DFT results

[optB88-vdW] In2AuZr (P4/mmm, tetragonal): DOS within ~0.2 eV of EF = 0.427 states/eV per atom, Fermi-surface average of vF = 5.622 10⁵ m/s
[DFT (PBEsol)] ScPdAgZn (F-43m): bulk modulus B0 = 120 GPa
[hybrid DFT (HSE06)] CdZn2STe2 (I-4m2), -3% uniaxial strain along [001]: average transverse strain = 1.149 %
[r2SCAN+SOC] WSe3 (Pm-3m, cubic), +0.8% isotropic strain within the (001) plane: mean in-plane stress (negative in compression) = 1.245 GPa
[hybrid DFT (HSE06)] CrCuSrAs2 (F222, orthorhombic): net magnetization = 0.60 μB per atom
[DD-r2SCANH] AlCs2Cl5 (I4mm, tetragonal): calculated band gap = 7.87 eV
[SevenNet-0 (machine-learned potential)] VZn3 (P63/mmc): formation enthalpy = 0.00 eV atom⁻¹
[DFT (PBEsol)] BaSrOsH6 (F-43m): ε(0) = 11.3
[hybrid DFT (HSE06)] PtPdH6 (R-3, rhombohedral), +1.6% isotropic strain within the (10-10) plane: wavenumber of the lowest-lying optical phonon at the Brillouin zone centre (negative if imaginary) = 149.1 1/cm
[LDA+SOC] AgRhHf4 (P4/mmm, tetragonal): DOS within ~0.2 eV of EF = 0.559 states/eV per atom
[DFT (PBEsol)] AlGaPN (I-4m2): formation enthalpy = 0.02 eV atom⁻¹
[DFT (r2SCAN)] GeO2 (P21/c, monoclinic): wavenumber of the lowest-lying optical phonon at the Brillouin zone centre (negative if imaginary) = 31.91 1/cm, mean clamped-ion dielectric constant = 2.740, mean long-wavelength refractive index = 1.655; vs measured: GeO2 (P42/mnm): electronic permittivity = 4.1 (in the basal plane); GeO2 (phase not stated): refractive index = 2.016 (at 589 nm, 6-coordinate polymorph)